Calculated properties

- orthorhombic ZrP$_2$S$_7$ [Fddd]: DFT-HSE06 calculated minimum direct band gap 2.54 eV, calculated band gap with SOC 2.50 eV
- Ca2CoTeO6 [P21/c]: DFT-HSE06 calculated minimum direct band gap 3.61 eV, calculated band gap with SOC 3.61 eV
- triclinic C$_{10}$H$_{16}$N$_2$S$_4$ [P$\bar{1}$]: DFT-HSE06 calculated minimum direct band gap 4.04 eV, calculated band gap with SOC 4.02 eV
- monoclinic C$_{13}$H$_{13}$N$_3$O$_4$ [Pc]: DFT-HSE06 calculated minimum direct band gap 2.84 eV, calculated band gap with SOC 2.78 eV
- rhombohedral Rb$_2$AgSc$_3$F$_{12}$ [R$\bar{3}$m]: DFT-HSE06 calculated minimum direct band gap 5.61 eV, calculated band gap with SOC 5.38 eV, calculated E$_g$^dir (with SOC) 5.46 eV
- monoclinic In$_2$GeTe$_6$ [C2/c]: DFT-HSE06 calculated minimum direct band gap 1.38 eV, calculated band gap with SOC 1.25 eV, calculated E$_g$^dir (with SOC) 1.29 eV
- trigonal KLiReBr$_6$ [P$\bar{3}$1c]: DFT-HSE06 calculated minimum direct band gap 2.89 eV
- Ag4TiTe4 [I-42m]: DFT-HSE06 calculated minimum direct band gap 1.84 eV, calculated band gap with SOC 1.42 eV, calculated E$_g$^dir (with SOC) 1.72 eV
- triclinic Ag$_2$HF$_3$ [P$\bar{1}$]: DFT-HSE06 calculated minimum direct band gap 2.92 eV, calculated band gap with SOC 2.37 eV, calculated E$_g$^dir (with SOC) 2.81 eV
- hexagonal K$_6$HgSe$_4$ [P6$_3$mc]: DFT-HSE06 calculated minimum direct band gap 2.25 eV, calculated band gap with SOC 2.17 eV, calculated E$_g$^dir (with SOC) 2.17 eV
- hexagonal LaScO$_3$ [P6$_3$/mmc]: DFT-HSE06 calculated minimum direct band gap 5.01 eV, calculated band gap with SOC 4.90 eV [experiment: LaScO3 (Pnma): band gap 6.0 eV (onset of optical conductivity)]
- orthorhombic BaDyCuTe$_3$ [Cmcm]: DFT-HSE06 (remark: 4f levels left out) calculated minimum direct band gap 1.44 eV, calculated band gap with SOC 0.90 eV, calculated E$_g$^dir (with SOC) 1.27 eV
- trigonal EuFeTeO$_6$ [P$\bar{3}$1c]: DFT-HSE06 calculated minimum direct band gap 2.46 eV
- tetragonal SbOF$_3$ [P4$_2$/mnm]: DFT-HSE06 calculated minimum direct band gap 4.39 eV, calculated band gap with SOC 4.16 eV, calculated E$_g$^dir (with SOC) 4.39 eV
- FrSr2Nb3O10 [P4/mmm]: DFT-HSE06 calculated minimum direct band gap 3.34 eV, calculated band gap with SOC 2.87 eV, calculated E$_g$^dir (with SOC) 3.31 eV
- NaLiHSiB3O8 [P21/c]: DFT-HSE06 calculated minimum direct band gap 7.22 eV, calculated band gap with SOC 7.22 eV